DFT results

At the vdW-DF-C09 level, SrIn6Zn4 (P-6m2) shows a V/N of 23 Å^3/atom. At the MACE-MPA-0 (machine-learned potential) level, In2GaAl2P5 (I-4m2) shows a bulk elastic modulus of 83 GPa. According to PBEsol, CrPd8 (I4/mmm) (spins ferromagnetic) has a calculated VBM–CBM gap of 0.0 eV. At the LDA level, Fe7Co2 (P-3m1) shows a formation energy from the elements of 0.0 eV per atom. According to vdW-DF2, MgTe<sub>7</sub>Zn<sub>6</sub> (No. 160) (remark: doubtful: it includes the strain energy of another functional's geometry) has a formation energy from the elements of -0.5 eV per atom. At the r²SCAN level, LaN<sub>2</sub>Zr (No. 166) ((0001) in-plane biaxial strain of +1.5%) shows an a-axis lattice constant of 3.438 Å, a c of 17.46 Å, a crystal density of 7.194 g/cm^3, an average nearest-neighbour interatomic distance of 2.395 Å, a minimum first-shell coordination distance d<sub>min</sub> of La of 2.619 Å and a largest La–ligand distance in the first coordination shell of 2.619 Å. According to vdW-DF-C09, CaF<sub>6</sub>Mn (No. 225) has a net magnetic moment μ of 0.4 Bohr magnetons per atom. At the PET-OMat-S (machine-learned potential) level, ZrMoSi2C4 (P3m1) shows a formation energy from the elements of 0.1 eV per atom. At the HSE06 level, Cr<sub>3</sub>Ge (No. 225) ((111) in-plane biaxial strain of -0.5%) shows an average DOS within approximately ±0.2 eV of the Fermi level of 0.407 states/eV per atom, a spin polarization near the Fermi level of -99.23 % and a largest local magnetic moment (spin contribution) of 3.139 μB. According to Tersoff (force field), ordered Ge<sub>0.875</sub>Si<sub>0.125</sub> (No. 8) (uniaxially strained by +1.5% along [100]) has a V/N of 22 Å^3/atom. According to r2SCAN+rVV10, rock salt gallium nitride ((110) in-plane biaxial strain of +0.75%) has a V/N of 9 Å^3/atom. In experiments on unstrained GaN (P63mc), the volume is 11.52 Å³/atom (diffraction). At the mBJ level, Y5Ga3N8 (C222) shows an onset of the high-absorption region (α ≥ 10/μm) of 2.978 eV, a power reflection coefficient at 589 nm of 24.15 %, a RI at 589 nm of 2.933, a k at 589 nm of 0.016, a RI at 193 nm of 2.527 and a k at 193 nm of 1.297.